Simulation summary

According to DFT (PBEsol), the V_Al× defect in Zr5Al2C3 (space group No. 166) (30-site supercell) has an average displacement of first-nearest-neighbor atoms away from the defect site of -0.001 Å and a maximum displacement of a host atom from its unrelaxed position of 0.055 Å.
At the DFT (PBEsol) level, the V_Ge× defect in CaAl2CGe (space group No. 156) (vs. pure elements, 30 atoms/cell) (remark: doubtful: it includes the strain energy of another functional's geometry) shows a formation enthalpy of 1.31 eV.
According to PET-OMat-S (machine-learned potential), ZrMoN2 (space group No. 187) has a lowest zone-center optical phonon frequency (negative if imaginary) of 149.4 cm^-1.
At the PET-OMat-S (machine-learned potential) level, the LaGaSb2 (110) surface (space group No. 20) (12.8 Å thick film) shows a surface formation energy of 0.76 J m-2.
At the PBE+D3(BJ) level, a neutral S vacancy in MoSSe (space group P-6m2) (24-atom cell) shows an average displacement of first-nearest-neighbor atoms away from the defect site of -0.020 Å and a maximum displacement of a host atom from its unrelaxed position of 0.046 Å.
As measured, RbFeMo2O8 (P-3m1) has a = 5.69, c = 7.48 Å. At the DFT-LDA level, RbFeMo2O8 (space group No. 164) shows a lattice parameter a of 5.506 Å, a cell length c of 7.065 Å, a volumetric mass density of 4.130 g/cc, a nearest-neighbor distance averaged over all atoms of 1.856 Å and a shortest interatomic distance of 1.728 Å.
According to r2SCAN meta-GGA, a neutral Ga vacancy (site 2 of 3) in GaAlSb2 (space group Pm) (24-atom cell, from the pure elements) (remark: doubtful) has a formation enthalpy of 2.55 eV.
At the PW91 level, Co substituting for Li in LiNO3 (space group R-3c) (1 in 8) shows a net spin magnetization integrated over the cell of 2 μB and a maximum site-projected spin moment of 1.915 μB.
According to DFT-LDA, the NaYF4 (11-20) surface (space group No. 166) (3.8 Å thick film) has a VBM depth below vacuum of 8.32 eV.
According to r2SCAN meta-GGA, Na3TaNb2O9 (space group No. 38) has a volumetric mass density of 5.177 g/cc, a nearest-neighbor distance averaged over all atoms of 2.021 Å, a lattice parameter a of 3.923 Å, a length of lattice vector b of 16.79 Å, a cell length c of 5.647 Å and an average nearest-neighbor distance around Na (CN = 12) of 2.810 Å.
At the DFT (PBE) level, the InGaPAs (11-20) surface (space group No. 160) (4.1 Å thick film) shows a conduction band minimum below the vacuum level of 3.62 eV.
According to DFT (PBEsol), TaNbMoP3 (space group No. 156) (+1% biaxial strain in the (0001) plane) has a lattice parameter a of 3.294 Å and a cell length c of 9.727 Å.
At the DFT (PBE) level, the Al_Cu× defect in NiCuAl (space group No. 156) (vs. pure elements, 27 atoms/cell) shows a formation enthalpy of -0.66 eV.
According to r2SCAN meta-GGA, a two-dimensional structure of CdI2-type FeI2 (3 layers thick) has a WF of 5.07 eV.
In experiments on HfTiO4 (Pbcn), the density is 7.21 g/cm³. According to DFT (PBE), HfTiO4 (space group No. 109) has a volumetric mass density of 6.872 g/cc, a nearest-neighbor distance averaged over all atoms of 1.983 Å, a lattice parameter a of 6.731 Å, a cell length c of 6.195 Å, an average nearest-neighbor distance around Ti (CN = 6) of 1.995 Å and an average nearest-neighbor distance around Hf (CN = 6) of 2.081 Å.
According to DFT (PBEsol), the Sb_Ta defect (site 4 of 4) in Ta8N5 (space group No. 123) (with 12.5% antimony) has a D(E) averaged from about 0.4 eV below to about 0.4 eV above EF of 0.473 states/eV per atom.